At the DFT-r2SCAN level, a (100) film of PdNi5 (about 8 Å thick ({110} on the underlying cubic axes), with Pt for the outermost Ni) shows a net moment of 0.53 μB per atom.
According to DFT-r2SCAN, a neutral Sb-on-Nb antisite in Na2NbSbO6 [R3] (40-atom cell, from the pure elements) (remark: doubtful: it includes the strain energy of another functional's geometry) has a defect formation energy of 4.26 eV.
According to DFT-PBE, PbSb2O6 [P-31m] has a volume of 15.3 Å³ per atom. Experimentally, it has a volume of 14.49 Å³/atom (diffraction).
At the PET-OMAD-S (machine-learned potential) level, a ScVSi2(100) slab [Pmn2_1, No. 31] (t_film = 7.2 Å) shows a surface energy of 1.75 J/m².
At the DFT-PBE level, In2GaAl2N5 [R3m, No. 160] shows a theoretical widest gap near the Fermi level of 0.825 eV and a theoretical gap between filled and empty levels of 0.825 eV.
According to DFT (LDA), a Mg2CdZn2Te5(010) slab [Imm2, No. 44] (t_film = 8.9 Å) (remark: doubtful: it includes the strain energy of another functional's geometry) has a surface energy of 0.42 J/m².
According to PET-OMat-S (machine-learned potential), Fe8SeSTe6 [Amm2, No. 38] has a bulk modulus of 28 GPa.
At the DFT (LDA) level, a freestanding sheet of In3Se2S [Cm, No. 8] (2L) shows an ionization potential of 5.80 eV.
According to r²SCAN+D3(BJ), SnGeSi2O8 [Immm] has a hole mass (harmonic mean over directions) of 1.341 m_e.
At the DFT-PBEsol level, CsScBr2Cl [P4/mmm, No. 123] shows a density of 4.248 g/cm³, a mean distance to the nearest neighbour of 2.824 Å, a lattice constant a of 5.369 Å, a lattice constant c of 5.061 Å, a mean distance from Br to its 2 nearest neighbours of 2.684 Å and a mean distance from Cl to its 2 nearest neighbours of 2.530 Å.
At the DFT-PBE level, neutral Va_P in ZnGePAs [R3m, No. 160] (calculated in a cell of 28 atoms) shows a density of states within about 0.4 eV of the Fermi level of 0.269 states/eV per atom.
At the DFT-PBEsol level, a freestanding sheet of Sn2H shows an electron affinity of 4.14 eV.
At the DFT-PBE level, the (100) surface of rutile SnO2 [P42/mnm] (12.1 Å film) shows a mean distance to the nearest neighbour of 2.062 Å, a distance between the film's outermost nuclei of 11.81 Å and a shortest distance between two atoms of 2.026 Å.
At the DFT-r2SCAN level, Sc4AlN5 [C2/m, No. 12] shows a mean electron mass of 0.30 electron masses.
According to PBE+U, a trirutile iron tellurate(001) slab (t_film = 9.0 Å) (remark: not the ground state) has a net moment of 1.11 μB per atom.
At the DFT-r2SCAN level, the (001) surface of ZrS2 [P21/c] (9.3 Å film) shows an electron affinity of 4.22 eV.